Simulation summary

rock-salt LiCl (Fm-3m) was studied in DFT (PBE), where its static dielectric constant equals 15.5. In experiments on it, the static permittivity is 11.95 (tabulated).

Within DFT-LDA, Nb3LiO8 (P2_1/c) is found to have a static dielectric constant of 33.5. In experiments on Nb3LiO8 (P21/c), the static permittivity is 34 (ceramic, at microwave frequency).

Within DFT-LDA, tetragonal ZrO2 is found to have a static dielectric constant of 40.4. When ZrO2 (P42/nmc) is measured, the static permittivity is 26 (tetragonal, ceramic, 298 K, at 100 kHz).

chalcopyrite ZnGeP2 (I-42d) was studied in revPBE+D3, where its static dielectric constant equals 13.0. In experiments on it, the static permittivity is 11.48 (chalcopyrite).

β-Ga2O3 (C2/m) was studied in r2SCANh, where its static dielectric constant equals 10.6. As measured, it has a static permittivity of 10.2 (approximate value).

KCl was studied in r2SCAN+rVV10, where its static dielectric constant equals 4.5. As measured, it has a static permittivity of 4.68 (temperature doubtful, printed as about 20 K).

Within r2SCAN+rVV10, rhombohedral KIO3 (R3m) is found to have a static dielectric constant of 9.3. Experimentally, KIO3 (P1) has a static permittivity of 16.9 (at 2 MHz).

Within HSE06+D3, TmFeO3 (Pnma) is found to have a static dielectric constant of 23.8.

K2Mo2O7 (P-1) was studied in r2SCAN meta-GGA, where its static dielectric constant equals 10.4. In experiments on K2Mo2O7 (P-1), the static permittivity is 7.5 (triclinic, ceramic, microwave frequency, sintered at 460 °C).

ZnBaF4 (Cmc2_1) was studied in BLYP, where its static dielectric constant equals 14.5.

Within HSE06 hybrid DFT, La2Ti2O7 (P21) is found to have a static dielectric constant of 54.9. Measurements on La2Ti2O7 (P21) find a static permittivity of 47 ((110) layered perovskite, at microwave frequency).

Within DFT (PBEsol), CaO is found to have a static dielectric constant of 15.7. Measurements on it find a static permittivity of 11.8 (ceramic, at 1 MHz).

Within DFT (PBE), cubic BaZrO3 (Pm-3m) is found to have a static dielectric constant of 80.7. When it is measured, the static permittivity is 40 (perovskite, ceramic).

geikielite (MgTiO3) (R-3) was studied in HSEsol, where its static dielectric constant equals 17.2. In the lab, it shows a static permittivity of 17 (ceramic, at 1 MHz).

Within r2SCANh, perovskite ScPrO3 is found to have a static dielectric constant of 22.8. As measured, ScPrO3 (Pnma) has a static permittivity of 29 (film, along b, microwave microscopy).

Within r2SCAN+D3, CdTe is found to have a static dielectric constant of 10.5. As measured, it has a static permittivity of 10.2 (zincblende, 300 K).